Computed values

crystal, symmetry, case, method, result, experimental value
rock salt CaSe, #225, -, PBEsol, density 3.897 g/cc; avg. NN distance rNN 2.938 Å; a 5.876 Å; mean Ca-site bond distance (CN = 6) 2.938 Å, "density 3.8 g/cm³, a = 5.91 Å (rocksalt)"
Hf2SnS6 (hafnium tin sulfide), #164, -, PBE+D3(BJ), density 5.638 g/cc; avg. NN distance rNN 2.550 Å; a 3.620 Å; unit cell dimension c 17.34 Å; mean S-site bond distance (CN = 3) 2.550 Å, -
BaPb2Bi2, P-3m1, -, LDA, density 8.813 g/cc; avg. NN distance rNN 3.219 Å; a 5.565 Å; unit cell dimension c 6.813 Å; mean Pb-site bond distance (CN = 4) 3.207 Å, -
LiBiS2 (lithium bismuth sulfide), #123, -, PBE, density 5.317 g/cc; avg. NN distance rNN 2.724 Å; a 4.006 Å; unit cell dimension c 5.449 Å; mean Li-site bond distance (CN = 6) 2.797 Å, -
pyrochlore Cd2Ta2O7, -, +1.5% biaxial strain in the (001) plane, PBEsol, density 8.123 g/cc; avg. NN distance rNN 2.054 Å; minimum first-shell distance around O 1.970 Å; maximum first-shell bond length around oxygen 2.264 Å; ε⊥ (normal to the (001) plane) -1.223 %, -
Sr2TiPbO6 (strontium titanium lead oxide), #123, -, PBE, density 6.247 g/cc; avg. NN distance rNN 2.165 Å; a 4.129 Å; unit cell dimension c 8.207 Å; mean Pb-site bond distance (CN = 6) 2.109 Å, -
In2AlSbAs2, Imm2, -, PBEsol, density 5.153 g/cc; avg. NN distance rNN 2.553 Å; a 4.331 Å; b-axis lattice constant 12.87 Å; unit cell dimension c 6.106 Å; mean Al-site bond distance (CN = 4) 2.559 Å, -
Pb2SSe, #99, -, rev-vdW-DF2, density 7.794 g/cc; avg. NN distance rNN 2.982 Å; a 4.285 Å; unit cell dimension c 6.098 Å; mean Pb-site bond distance (CN = 3) 3.014 Å, -
Na4PtO4 (sodium platinum oxide), #87, -, PBE, density 4.688 g/cc; avg. NN distance rNN 2.113 Å; a 7.261 Å; unit cell dimension c 4.718 Å; mean Pt-site bond distance (CN = 4) 1.959 Å, -
wurtzite GaP, -, -, PBE, density 4.008 g/cc; avg. NN distance rNN 2.381 Å; a 3.882 Å; unit cell dimension c 6.395 Å; mean P-site bond distance (CN = 4) 2.384 Å, "GaP (F-43m): density 4.14 g/cm³; GaP (P63mc): a = 3.842, c = 6.335 Å (nanostructure, synchrotron X-ray diffraction)"
PdPt2 intermetallic, #194, -, PBEsol, density 18.17 g/cc; avg. NN distance rNN 2.595 Å; a 4.450 Å; unit cell dimension c 5.293 Å; mean first-shell distance ⟨R⟩ for the Pt site 2.812 Å, -
Mg3SnO (magnesium tin oxide), #221, -, PBE, density 4.075 g/cc; avg. NN distance rNN 2.377 Å; a 4.390 Å; mean Mg-site bond distance (CN = 2) 2.195 Å, -